First-principles data

hexagonal Al9MnTaZn (P-6m2) | DFT-PBE | mass per unit volume: 4.582 g/cc | avg. NN distance rNN: 2.657 Å | unit-cell parameter a: 8.890 Å | lattice constant c: 2.881 Å | mean bond length between the Ta site and its 11 nearest neighbours: 2.797 Å
Ni8As6BiSb (Fmm2), +3% uniaxial strain along [001], other dimensions held | DFT (LDA) | electronic density of states near the Fermi level (within about 0.4 eV): 0.652 states/eV per atom
hexagonal C4SiTi6V (P-6m2), ε_biax = +2% in the (10-10) plane | SCAN | electronic density of states near the Fermi level (within about 0.4 eV): 0.441 states/eV per atom | spin polarisation near the Fermi level: 13.12 % | largest on-site spin moment: 1.555 Bohr magnetons
orthorhombic Hf2O8SiSn (Cmm2), ε_biax = +0.75% in the (010) plane | DFT-PBE | maximum first-shell bond length around oxygen: 2.116 Å | ε⊥ (normal to the (010) plane): -0.331 %
monoclinic AuI4Sc (C2/m) | DFT-PBE (remark: doubtful: the gap is so narrow that the bands may be inverted) | me*: 0.75 m_e
Mo3ReS5Se3 (Cm), -2.4% biaxial strain in the (100) plane | PBE+D3(BJ) | maximum first-shell bond length around molybdenum: 2.551 Å | ε⊥ (normal to the (100) plane): 0.974 %
trigonal Au2O4SnSr (P-3m1) | DFT-PBE | volume per atom: 18.0 Å^3/atom
HgBe3S4 (P3m1) | SevenNet-0 (machine-learned potential) | minimum optical phonon frequency ω_min at the Γ point (imaginary modes negative): 40.83 cm^-1
trigonal stannic oxide (P3_221), constrained to the TiO2 lattice | MACE-MPA-0 (machine-learned potential) | B0: 6 GPa [observed: unstrained SnO2 (cassiterite, P42/mnm): bulk modulus 200 GPa (isothermal)]
La4SbP3 (Pm-3m) | PET-MAD-S 1.6 (machine-learned potential) | volume per atom: 29.3 Å^3/atom
P2Se3, sheet, +1% uniaxial strain in its plane, at right angles to a shortest lattice vector | DFT-r2SCAN | computed min. direct gap: 2.272 eV
ZnAl2O4 spinel (Fd-3m), +2.4% biaxial strain in the (001) plane | DFT-r2SCAN | mass per unit volume: 4.519 g/cc | avg. NN distance rNN: 1.905 Å | shortest Zn–neighbor distance in the first coordination shell: 1.968 Å | maximum first-shell bond length around zinc: 1.968 Å | ε⊥ (normal to the (001) plane): -2.579 % [observed: unstrained ZnAl2O4 (gahnite, Fd-3m): density 4.62 g/cm³ (298 K, specific gravity)]
monoclinic ordered Si0.5Ge2.5N4 (Pm), +1.5% strain applied along the [001] axis | DFT-PBEsol | maximum first-shell bond length around germanium: 1.882 Å | mean transverse strain ε_trans: -0.445 %
CuAlTe2 (I-42d), +2.4% uniaxial strain along [110] | DFT-PBE | computed electronic band gap: 0.95 eV [observed: unstrained CuAlTe2 (I-42d): band gap 2.06 eV]
triclinic CdHg5S6 (P1) | DFT-PBEsol | computed min. direct gap: 1.112 eV
tetragonal ferrous selenide (P4/nmm) | r2SCAN+rVV10 (remark: not the ground state; doubtful) | electronic density of states near the Fermi level (within about 0.2 eV): 0.749 states/eV per atom | Fermi-surface average of vF: 2.419 10⁵ m/s
cubic Al3BN4 (P-43m) | r2SCAN+D4 | static relative permittivity: 9.6
calcium dichloride, ultrathin sheet, uniaxial strain of -3% in the sheet plane, transverse to the shortest primitive vector | DFT (LDA) | electron affinity: 2.81 eV
PbSiGe2 (P-4m2) | SevenNet-l3i5 (machine-learned potential) | minimum optical phonon frequency ω_min at the Γ point (imaginary modes negative): 75.40 cm^-1
monoclinic Ge5Si6Sn (Cm) | PET-OMAD-S (machine-learned potential) | minimum optical phonon frequency ω_min at the Γ point (imaginary modes negative): 47.66 cm^-1
Sr2SnTiO6 (P4/mmm) | DFT-PBE | volume per atom: 13.1 Å^3/atom
orthorhombic Si4TaTi2V (Pmmm), ε_biax = -2.4% in the (001) plane | DFT-PBE | maximum first-shell bond length around silicon: 2.928 Å | ε⊥ (normal to the (001) plane): 2.561 %
tetragonal CdMg2O4Zn (P4/mmm), ε_biax = -0.5% in the (100) plane | PW91 | volume per atom: 11.0 Å^3/atom
trigonal ordered Mg0.25Zn0.75O (P3m1) | AM05 | hole effective mass mh* harmonically averaged over directions: 0.801 m_e
CsO3Cl (R3m), +1.5% biaxial strain in the (11-20) plane | GW (G₀W₀@PBE) | computed electronic band gap: 8.54 eV
hexagonal C2Ta (P6/mmm) | DFT-PBE | electronic density of states near the Fermi level (within about 0.2 eV): 0.453 states/eV per atom | Fermi-surface average of vF: 7.682 10⁵ m/s | direction-averaged Drude plasma frequency: 9.821 eV | free-carrier plasma energy in the ab plane: 9.934 eV | Drude ħω_p (c-axis component): 9.592 eV | ⟨ρλ⟩ (orientational average): 4.588 10⁻¹⁶ Ω m²
TaNb3VN5 (Cm), -2.4% biaxial strain in the (001) plane | DFT-r2SCAN | volume per atom: 10.1 Å^3/atom
WMoS2Se2 (P3m1), +2% biaxial strain in the (0001) plane | PET-OMat-S+D3(BJ) (machine-learned potential) | minimum optical phonon frequency ω_min at the Γ point (imaginary modes negative): 15.59 cm^-1
monoclinic HfO6Zr2 (C2) | PET-OMat-S (machine-learned potential) | B0: 30 GPa
tetragonal IrRh (P4/mmm), ε_biax = -1.5% in the (001) plane | PET-OMAD-S (machine-learned potential) | minimum optical phonon frequency ω_min at the Γ point (imaginary modes negative): 176.2 cm^-1
rhombohedral AlO3V (R-3) | PBE+U | formation energy from the elements: -2.96 eV atom⁻¹
hexagonal hafnium mononitride (P6_3/mmc) | DFT-PBEsol (remark: without LO-TO splitting) | top zone-centre optical mode: 479 cm^-1